DFT results

crystal & symmetry & case & theory & remark & result & experiment \\
\hline
Tl$_{2}$H$_{4}$AsPO$_{8}$ & C2 & - & HSE & - & computed band gap 5.6 eV & - \\
Zr$_{2}$NbMo$_{3}$ & R-3m & - & r²SCAN & - & density 8.331 g/cm³; mean distance to the nearest neighbour 2.851 Å; lattice constant a 5.378 Å; lattice constant c 13.45 Å; mean distance from the Zr site to its 16 nearest neighbours 3.210 Å & - \\
NaLiPb$_{2}$S$_{3}$ & Cm & - & GGA-PBEsol & - & lattice constant a 13.73 Å; lattice constant b 4.187 Å; lattice constant c 6.765 Å; density 5.021 g/cm³; mean distance to the nearest neighbour 2.563 Å; β of the conventional cell 113.2 ° & - \\
LaPdIn2Si & I4mm & - & r²SCAN & - & density of states within about 0.2 eV of the Fermi level 0.282 states/eV per atom & - \\
Rh$_{2}$Pd$_{3}$Pt$_{3}$ & C222 & - & r²SCAN & - & reflectance at 589 nm 79.42 %; refractive index at 589 nm 1.948; extinction coefficient at 589 nm 5.401; refractive index at 193 nm 0.973; extinction coefficient at 193 nm 1.636 & - \\
HfZr$_{2}$Se$_{6}$ & P-31m & P-31m ordering, 33% unlike pairs & HSE06+D3 & - & computed band gap 1.0 eV & - \\
Hf3NbN4 & Fmmm & - & PET-OMat-S (machine-learned potential) & - & bulk modulus 260 GPa & - \\
C$_{12}$H$_{18}$Cd$_{2}$Cl$_{4}$N$_{6}$S$_{2}$ & P-1 & - & HSE06+D3 & - & electron effective mass 2.65 m_e & - \\
Ga$_{2}$Al$_{4}$P$_{5}$As & Cm & (001) plane strained biaxially by +2% & HSE06@PBE & - & computed band gap 2.0 eV & - \\
InGa3Sb2As2 & P3m1 & - & GGA-PBEsol & - & volume 27 Å³/atom & - \\
Cr$_{2}$GaC MAX phase & - & (0001) plane strained biaxially by -3% & AM05 & - & density of states within about 0.2 eV of the Fermi level 0.740 states/eV per atom & - \\
double perovskite Ba$_{2}$InNbO$_{6}$ & - & - & r²SCAN & - & volume 14 Å³/atom & - \\
Sr$_{2}$ZrTaO$_{6}$ & Fm-3m & - & PBEsol+U & - & volume 14 Å³/atom & - \\
Heusler Co2MnGa & Fm-3m & - & r²SCAN & - & computed band gap 0.0 eV & band gap 0 eV (a metal, no gap) \\
Ba$_{3}$Y$_{4}$O$_{9}$ & R3 & (10-10) plane strained biaxially by -1% & HSE & - & computed smallest direct gap 4.973 eV & unstrained Ba3Y4O9 (R3): band gap 5.59 eV (powder, diffuse reflectance) \\
Ba$_{2}$IrCuCd$_{4}$ & Amm2 & - & PET-MAD-S 1.6 (machine-learned potential) & - & formation energy -0.2 eV/atom & - \\
Zr$_{4}$GeC$_{2}$Se & P-6m2 & - & r²SCAN & - & elastic constant C33 292.1 GPa; elastic constant C44 117.3 GPa; Poisson's ratio (Hill average) 0.226; longitudinal speed of sound in a polycrystal 6.556 km/s; transverse speed of sound in a polycrystal 3.901 km/s; elastic Debye temperature 504.5 K & - \\
Ca$_{3}$SiO & Imma & uniaxial [100] strain of -1% & MS-B86bl & - & volume 22 Å³/atom & unstrained Ca3SiO (Pnma): volume 20.98 Å³/atom (diffraction) \\
Mo$_{6}$Co & R-3m & external pressure of 1.5 GPa & GGA-PBEsol & - & volume 15 Å³/atom & - \\
BiO$_{2}$ & C2/c & (001) plane strained biaxially by +1% & PET-MAD-S 1.6 (machine-learned potential) & - & energy relative to the unstrained cell 1.389 meV/atom; mean in-plane stress, positive in tension 1.584 GPa & - \\
NiCuAl$_{2}$ & P4/mmm & (001) plane strained biaxially by -1% & TM & - & volume 12 Å³/atom & - \\
Ni2Cu3 & Immm & +1% biaxial strain in the (100) plane & HISS & doubtful: the cells may be in different spin or electronic states, so their differences needn't come from the stated change & magnetic moment 0.4 μB/atom & - \\
ZrSi$_{2}$ & Cmcm & - & PET-MAD-S 1.6 (machine-learned potential) & - & volume 17 Å³/atom & volume 16.79 Å³/atom (diffraction) \\
GaAl4As5 & I-4m2 & -1% uniaxial strain along [110] & vdW-DF & - & hole mass (harmonic mean over directions) 0.261 m_e & - \\
CdSnO$_{2}$ & Pmn2$_{1}$ & - & r²SCAN & - & computed smallest direct gap 1.064 eV & - \\
NpMn2Ge2 & I4/mmm & - & r²SCAN & not the ground state; doubtful & volume 19 Å³/atom & - \\
HfPtTe4 & P2/m & - & rev-vdW-DF2 & - & formation energy -0.5 eV/atom & - \\
Ba$_{2}$GdSbO$_{6}$ & Fm-3m & - & HSE06+BSE & doubtful & binding energy of the lowest direct exciton 0.636 eV; refractive index at 589 nm with excitons 1.996 & - \\
AgFe2SbTe4 & Aem2 & +2.4% biaxial strain in the (001) plane & SevenNet-0 (machine-learned potential) & - & volume 31 Å³/atom & - \\
La3YAl2O9 & P3m1 & - & MACE-MPA-0 (machine-learned potential) & - & lowest optical phonon at the zone centre (negative if imaginary) -180.6 cm⁻¹ & - \\
Li$_{8}$Hg & I4/mmm & - & PET-OMat-S (machine-learned potential) & - & volume 19 Å³/atom & - \\
TeAsBr & P3m1 & - & rev-vdW-DF2 & - & formation energy -0.4 eV/atom & - \\